Computed values

When SrB2O3F2 (space group P31m) is calculated with r²SCAN, the volumetric mass density is 4.12 g/cm^3, the E_hull (compound itself excluded from the hull) is 18 meV per atom and the cohesive energy per atom is 6.20 eV atom⁻¹.

We ran r²SCAN, with HSE06's ε∞ on TiMn2O6 (space group C2/m, No. 12) and found that its static relative permittivity is 37.

When orthorhombic perovskite HfSrO3 (space group Pnma, No. 62) is calculated with r²SCAN, of the electrons alone, at long wavelengths, the optical anisotropy Δn is 0.009 and the optical index n is 2.020.

When Ac2O3 (space group C2/m, No. 12) is calculated with HSE, the computed smallest valence-to-conduction band separation at the same k-point is 4.78 eV.

When GeS2 (space group P42/nmc) (bands: hse06, direction: fastest, kelvin: 300, field: 100, length: 50) is calculated with ensemble Monte Carlo (on r²SCAN's valleys corrected by HSE06), the maximum of the electron velocity–field curve is 1.34 10⁷ cm/s, the E-field to attain 90% of max. electron velocity is 51 kV/cm, the (v_peak − v_d(2E_peak))/v_peak for electrons is 17 %, the drift velocity of electrons in an electric field of 100 kV/cm is 1.27 10⁷ cm/s, the mean electron energy ⟨E⟩ (F = 100 kV/cm) is 0.250 eV and the mean electron velocity over the first 50 nm of travel (E = 100 kV/cm) is 1.62 10⁷ cm/s.

We ran phonons alone in PBEsol, with the spins held in order, at 300 K on GdFeCo (space group Imma) and found that its electron-phonon resistivity ρ_e-ph at T = 300 K is 35.63 micro-ohm cm and its electronic mean free path ℓ (300 K, phonon scattering only) is 5.7 nm.

We ran r²SCAN on WAl6O12 (space group R-3, No. 148) and found that its cell volume per atom is 9 Å^3/atom.

We ran r²SCAN on MgCaO2 (space group R-3m, No. 166) and found that its modulus of elasticity in shear is 90 GPa and its elastic modulus is 221 GPa.

When Be2SnAs6 (space group C2/m) is calculated with r²SCAN, the bulk modulus is 41 GPa.

We ran r²SCAN on BiCu3PdCa (space group R3m, No. 160) and found that its cell volume per atom is 17 Å^3/atom.

We ran r²SCAN+rVV10 on AgSi2P3 (space group Imm2, No. 44) and found that its magnetization M is 0.0 Bohr magnetons per atom.

We ran r²SCAN on RuReW (space group Cmcm, No. 63) and found that its computed E_g is 0.0 eV.

When HfGeTe4 (space group Cmc21) (temperature: 300) is calculated with HSE06+D3, the maximum directional lattice thermal conductivity κ_lat at T = 300 K (BTE with HSE06 force constants) is 6.57 W m-1 K-1, the directionally averaged lattice thermal conductivity κ_L of the isotopically pure crystal at 300 K from the HSE06 phonon BTE is 3.85 W m-1 K-1, the proportion of heat-carrying phonon scattering due to 4-phonon interactions at 300 K (Peierls-Boltzmann equation, HSE06 hybrid functional) is 3.7 %, the κ-weighted median phonon MFP (HSE06, BTE, 300 K) is 47.5 nm, the a-axis lattice thermal conductivity at 300 K (BTE, HSE06) is 6.57 W m-1 K-1 and the lattice thermal conductivity along the b axis at 300 K from the Boltzmann transport equation with HSE06 is 1.70 W m-1 K-1.

When NbKS2 (space group P6_3/mmc, No. 194) is calculated with r²SCAN+rVV10, the volumetric mass density is 4.11 g/cm^3, the E_hull (compound itself excluded from the hull) is -25 meV per atom and the cohesive energy per atom is 4.89 eV atom⁻¹.

When MoSiP3 (space group P-3m1) is calculated with rev-vdW-DF2, the magnetization M is 0.0 Bohr magnetons per atom.

When AlGa2OsTcGe (space group C2, No. 5) is calculated with r²SCAN, the bulk modulus is 195 GPa.

When the (110) CoPaGe surface (space group F-43m, No. 216) (no spin) is calculated with r²SCAN, the E_surf is 1.6 J/m2.

When HgP2 (space group Pna2_1, No. 33) (temperature: 300) is calculated with Boltzmann equation in PET-MAD, on a structure that the potential relaxed and DFT didn't, the direction-averaged lattice thermal conductivity at 300 K from the phonon BTE with a machine-learning interatomic potential is 1.29 W m-1 K-1, the lattice contribution to the thermal conductivity at 300 K, maximum over all directions (Boltzmann transport, machine-learnt potential) is 1.56 W m-1 K-1, the lattice thermal conductivity along the least conductive direction at 300 K (BTE, machine-learned potential) is 1.09 W m-1 K-1, the MLIP-based Boltzmann-transport lattice thermal conductivity anisotropy (highest/lowest direction) at 300 K is 1.44, the mean phonon thermal conductivity κ_ph at 300 K for isotopically pure material (Boltzmann transport, machine-learned force field) is 1.30 W m-1 K-1 and the average phonon linewidth as a percentage of frequency at 300 K from a BTE calculation with a machine learning potential (MLP) is 2.79 %.

When PdCs4 (space group I4/mmm, No. 139) (start: r²SCAN) is calculated with G₀W₀@r²SCAN, the hot-electron lifetime at 2 eV (G0W0) is 1.5 fs, the inelastic mean free path (IMFP) of 2 eV electrons from G₀W₀ is 0.3 nm, the hot-hole lifetime at 2 eV (G0W0) is 3.3 fs, the inelastic scattering length of holes at 2 eV in the G0W0 approximation is 0.2 nm and the inelastic mean free path (IMFP) of 5 eV electrons from G₀W₀ is 0.2 nm.

When ordered GeSe0.75S0.25 (space group R3m, No. 160) is calculated with r²SCAN+rVV10, the cell volume per atom is 22 Å^3/atom.

When ZrHf2K6Te6Cl3 (space group P-31m, No. 162) is calculated with r²SCAN+rVV10, the formation enthalpy is -1.5 eV atom⁻¹.

When Cs4Ba3BiC4O12SeF3 (space group Pm, No. 6) is calculated with rev-vdW-DF2, the volumetric mass density is 4.51 g/cm^3 and the E_hull (compound itself excluded from the hull) is 35 meV per atom.

When Bi3CuHo5 (space group P6_3/mcm, No. 193) (wavelength: 633, thickness: 10) is calculated with r²SCAN, the volume-normalized absorption cross-section of a small spherical particle in water, averaged over λ = 400–700 nm is 12.8 μm² per μm³, the volume-normalized absorption cross-section of a small spherical particle in water, averaged over λ = 700–1350 nm is 8.2 μm² per μm³ and the mean interband contribution to Im ε between 800 and 2500 nm is 23.4.

When BeCu6Se2 (space group P-4m2, No. 115) (spin-orbit: if heavy) is calculated with phonons alone in r²SCAN, at 300 K, the resistivity due to phonon scattering at 300 K, calculated with the r2SCAN functional and any correction for spin-orbit interaction is 26.71 micro-ohm cm and the electron mean free path λ at 300 K (r2SCAN, with any SOC correction) is 16.7 nm.

When Na3Fe2CoAs3 (space group Pmmn) is calculated with r²SCAN, the largest atom-resolved magnetic moment is 2.99 μB and the saturation magnetic polarisation J_s is 0.00 T.

When Mn7Fe2S8 (space group R-3m) is calculated with r²SCAN, the modulus of elasticity in shear is 20 GPa and the elastic modulus is 52 GPa.

We ran r²SCAN+rVV10 on ordered Ga0.2Al0.8P (space group Imm2, No. 44) and found that its formation enthalpy is -0.7 eV atom⁻¹.

When Sn3MgSb4 (space group Pm-3m, No. 221) is calculated with r²SCAN, the volumetric mass density is 6.37 g/cm^3, the E_hull (compound itself excluded from the hull) is 104 meV per atom, the cohesive energy per atom is 2.73 eV atom⁻¹ and the DOS at E_F is 0.60 per eV per atom.

We ran r²SCAN on IrMgCa4 (space group F-43m, No. 216) and found that its formation enthalpy is -0.2 eV atom⁻¹.

In the lab, MoO3 (Pnma) shows an ionisation energy of 9.5 eV. When the (001) ε-MoO3 surface is calculated with r²SCAN+rVV10, the IP is 8.9 eV.

We ran Boltzmann equation in r²SCAN on Pd5Tl2Se6 (space group P4_2/mnm, No. 136) (temperature: 300) (remark: without scattering by electrons; metallic, and in good metals electrons carry most of the heat; the lattice part leaves out scattering by electrons, so may be too high) and found that its BTE-calculated mean phonon thermal conductivity κ_ph at 300 K using the r²SCAN functional is 1.12 W m-1 K-1, its κ_lat along the lowest-conductivity axis (T = 300 K, BTE, r²SCAN) is 1.10 W m-1 K-1 and its max-to-min anisotropy ratio of the phonon thermal conductivity at 300 K from r²SCAN BTE calculations is 1.04.

As measured, MnF2 (P42/mnm) has a volume of 13.11 Å³/atom (diffraction). When MnF2 (space group Pca2_1, No. 29) is calculated with r²SCAN+U, the cell volume per atom is 12 Å^3/atom.